Crystal; Space group; System; Functional; Remark; Result; observed
B4N2AsP; P1; -; PBE+D3(BJ); doubtful: it relaxed to a cell whose proportions differ from the given one's by over 8%; formation energy -0.24 eV per atom; -
MgGeN2; P3m1; -; r2SCAN; -; formation energy -0.50 eV per atom; -
zirconium titanium silicide (ZrTiSi₂); Pmn2₁, no. 31; (100) face, 5.6-Å-thick slab; PBE; -; γ_surf 1.82 J m-2; -
PtSeTe; P3m1, no. 156; Cl_Se center, sublattice concentration 1/9; PBE+D3(BJ); -; "lattice parameter along the a axis 3.919 Å; c-axis lattice parameter 4.950 Å; average distance from the impurity site to the 3 nearest atoms 2.702 Å; relative variation of the volume per atom 0.598 %"; -
copper oxide (Cu₂O); Pn3̄m, no. 224; -; HSE06; -; computed lowest direct band-gap energy E_dir 1.934 eV; band gap 2.17 eV (cuprite)
intermetallic LuThAl₆(112̄0); P6̄m2, no. 187; 15.7-Å-thick slab; r2SCAN+D3(BJ)-ATM; -; density of states within about 0.2 eV of the Fermi energy 0.417 states/eV per atom; -
O₃SiZn; R32, no. 155; Cd_Zn center, sublattice concentration 1/8; r2SCAN; -; "computed widest gap in the density of states around EF 3.643 eV; computed occupied-unoccupied gap 3.643 eV"; -
As₂AuCoS₂; P2₁, no. 4; -; PBE; -; "lattice parameter along the a axis 5.877 Å; b 5.914 Å; c-axis lattice parameter 5.964 Å; ρ 7.528 g cm⁻³; mean nearest-neighbour distance 2.366 Å; β (conventional cell) 90.09 degrees"; -
SSeSn₂; R3̄m, no. 166; V_S⁰ center, 28 atoms/cell; PBEsol; -; "avg. 1NN radial relaxation around the defect (+ outward, − inward) -0.136 Å; maximum atomic displacement in the host lattice 0.203 Å"; -
BiIn₂Sb(010); P2₁/m, no. 11; 7.2-Å-thick slab; LDA; doubtful: it includes the strain energy of another functional's geometry; γ_surf 0.56 J m-2; -
GePd₂Si(100); Pmn2₁, no. 31; 6.9-Å-thick slab; rev-vdW-DF2; doubtful: it includes the strain energy of another functional's geometry; γ_surf 1.42 J m-2; -
Ir2ZnSi2; P-3m1; -; PBE; -; "lattice parameter along the a axis 4.001 Å; c-axis lattice parameter 5.493 Å"; -
ZrO2; Pnma; neutral Zr vacancy, 24-atom cell; PBE0@PBE; -; "computed widest gap in the density of states around EF 3.062 eV; computed occupied-unoccupied gap 2.676 eV; net spin magnetic moment per cell 4 μ_B; largest on-site spin moment 0.513 μ_B"; ZrO2 (phase not stated): band gap 5.8 eV (gate oxide)
CHf₃N₂; C2/c, no. 15; -; r2SCAN; doubtful; density of states within about 0.4 eV of the Fermi energy 0.213 states/eV per atom; -
HfS₂Se₂Ti; -; 2D form; r2SCAN; doubtful; density of states within about 0.4 eV of the Fermi energy 0.094 states/eV per atom; -
GaAl7; Cmmm; neutral Ga vacancy, 32-atom cell; PBEsol; -; density of states within about 0.4 eV of the Fermi energy 0.408 states/eV per atom; -
Al₃AsGa₃P₅; P3m1, no. 156; V_P⁰ center (site 5 of 5), vs. pure elements, 36 atoms/cell; PBEsol; doubtful; E_f 3.44 eV; -
cadmium selenide (CdSe); -; slab cut parallel to the (110) plane, approx. thickness 8 Å, S instead of the outermost Se; PBEsol; -; "mean nearest-neighbour distance 2.572 Å; height difference Δz between the highest and lowest atoms 5.929 Å; minimum distance d_min from a substitution site to any atom in the rest of the slab 2.528 Å"; -
TiNbSi4; F222; (110) surface, 6.2 Å film; PBEsol; -; density of states within about 0.2 eV of the Fermi energy 0.630 states/eV per atom; -
MoS₂Se₂W; Pm, no. 6; 2D form, 1 layer thick; r2SCAN+rVV10; -; computed lowest direct band-gap energy E_dir 1.736 eV; MoS2Se2W (alloy, P63/mmc): optical gap 1.74 eV (nanostructure, UV-Vis absorbance)
lithium indium tin oxide (LiInSnO₄); Pmc2₁, no. 26; V_In⁰ center, 28 atoms/cell; PBEsol; -; "net spin magnetic moment per cell 3.001 μ_B; largest on-site spin moment 0.513 μ_B"; -
PtSe₂Te₂Ti; -; Cl_Te center (next to 3 Ti) in a sheet, sublattice concentration 1/8; PBEsol; -; energy of substitution -0.94 eV; -
orthorhombic PW(100); -; 5.7-Å-thick slab; PET-OMat-S (machine-learned potential); -; γ_surf 2.12 J m-2; -
zinc-blende AlSb(110); -; 6.5-Å-thick slab; WC; doubtful: it includes the strain energy of another functional's geometry; γ_surf 0.66 J m-2; -
Ga₂SiTe(112̄0); P3m1, no. 156; 6.2-Å-thick slab; PBE; -; γ_surf 0.47 J m-2; -
hexagonal Si₂W(0001); -; 11.0-Å-thick slab; optB88-vdW; -; work function 4.55 eV; Si2W (I4/mmm): work function 4.7 eV (approximate mid-value of reported values)
Al₂SeTe; R3m, no. 160; 2D form, 2-layer-thick film; HSE06; -; computed lowest direct band-gap energy E_dir 2.570 eV; -
tetragonal HfO₂(100); -; 3.6-Å-thick slab; WC; -; valence band maximum below the vacuum level 6.10 eV; -
tungsten molybdenum silicide (W₂MoSi₆); C222, no. 21; -; SevenNet-l3i5 (machine-learned potential); -; cell volume per atom 13.6 Å³ per atom; -
As₂Ga₄InP₃(010); Cm, no. 8; 4.0-Å-thick slab; r2SCAN; doubtful: it includes the strain energy of another functional's geometry; γ_surf 0.60 J m-2; -
Sr2ZrTiO6; P4mm; -; PBEsol; -; cell volume per atom 13.1 Å³ per atom; -
W2MoSi4Ge2; C2; -; PW91; -; formation energy -0.13 eV per atom; -